{"formula": "orthorhombic perovskite cesium lead chloride", "experiment": "bulk modulus = 19 GPa (orthorhombic perovskite, 300 K, high-pressure synchrotron powder XRD)", "xc": "r2SCAN+rVV10", "K0 [GPa]": 24}
{"formula": "Ti2N2ICl", "sg": "P2/c, #13", "xc": "r2SCAN+rVV10", "K0 [GPa]": 42}
{"formula": "Ti2TcGa", "sg": "Fm-3m, #225", "xc": "r2SCAN", "K0 [GPa]": 174}
{"formula": "uranium trioxide", "sg": "P2/m, #10", "xc": "r2SCAN", "K0 [GPa]": 48}
{"formula": "LaEuNi2O6", "sg": "Pmc2_1, #26", "xc": "PBE", "K0 [GPa]": 169}
{"formula": "NiBeSi", "sg": "Pnma, #62", "case": "spin-unpolarized", "xc": "r2SCAN", "K0 [GPa]": 178}
{"formula": "GdCrReB6", "sg": "Imm2, #44", "xc": "r2SCAN", "K0 [GPa]": 251}
{"formula": "Co4SiP3", "sg": "Pm, #6", "xc": "r2SCAN", "K0 [GPa]": 209}
{"formula": "SrTiGeO5", "sg": "C2/c, #15", "xc": "r2SCAN", "K0 [GPa]": 126}
{"formula": "double perovskite Cs2NaScF6", "case": "spin-unpolarized", "xc": "r2SCAN", "K0 [GPa]": 41}
{"formula": "CaPtO3", "sg": "Cmcm, #63", "xc": "r2SCAN+rVV10", "K0 [GPa]": 176}
{"formula": "CsNaHfTe3", "sg": "C2/c", "xc": "r2SCAN+rVV10", "K0 [GPa]": 21}
{"formula": "C15 ZrV2", "sg": "Fd-3m, #227", "experiment": "bulk modulus = 135.1 GPa (resonant ultrasound spectroscopy)", "xc": "PBE", "K0 [GPa]": 140}
{"formula": "CaMg2Al2N4", "sg": "P4/m", "xc": "PBE", "K0 [GPa]": 125}
{"formula": "LiMg2NCl2", "sg": "P-3m1, #164", "xc": "r2SCAN", "K0 [GPa]": 70}
{"formula": "Na2RuF6", "sg": "P-31m, #162", "xc": "r2SCAN", "K0 [GPa]": 49}
{"formula": "GdOs2", "sg": "P6_3/mmc, #194", "xc": "r2SCAN", "K0 [GPa]": 216}
{"formula": "Na5AgBi2", "sg": "Pmmn", "xc": "r2SCAN+rVV10", "K0 [GPa]": 24}
{"formula": "Cs2TlTaSe4", "sg": "I-42m, #121", "xc": "r2SCAN+rVV10", "K0 [GPa]": 18}
{"formula": "GdZn", "sg": "Pm-3m, #221", "xc": "PBE", "K0 [GPa]": 54}
{"formula": "LiAl3", "sg": "P6_3/mmc, #194", "xc": "r2SCAN", "K0 [GPa]": 67}
{"formula": "CaBeGe", "sg": "P4/nmm, #129", "xc": "r2SCAN", "K0 [GPa]": 61}
{"formula": "Re3Al", "sg": "Pm-3n, #223", "xc": "PBE", "K0 [GPa]": 287}
{"formula": "V3Zn5Al4", "sg": "I4/mmm", "xc": "r2SCAN", "K0 [GPa]": 121}
{"formula": "Ba2LaTaO6", "sg": "C2/m, #12", "xc": "r2SCAN", "K0 [GPa]": 132}
{"formula": "Rh5In6", "sg": "P4/mmm, #123", "xc": "PBE", "K0 [GPa]": 131}
{"formula": "Sc2MgIn", "sg": "Fm-3m", "xc": "r2SCAN", "K0 [GPa]": 65}
{"formula": "Ti3Nb5", "sg": "Im-3m, #229", "xc": "PBE", "K0 [GPa]": 144}
{"formula": "Co4Cr16O39", "sg": "Pmm2", "xc": "r2SCAN+U", "K0 [GPa]": 231}
{"formula": "potassium tetrafluorogallate", "sg": "P-6, #174", "xc": "r2SCAN", "K0 [GPa]": 24}
{"formula": "BiAl(BO3)2", "sg": "R-3, #148", "xc": "r2SCAN", "K0 [GPa]": 172}
{"formula": "PrB2C2", "sg": "P4/mbm, #127", "xc": "r2SCAN", "K0 [GPa]": 174}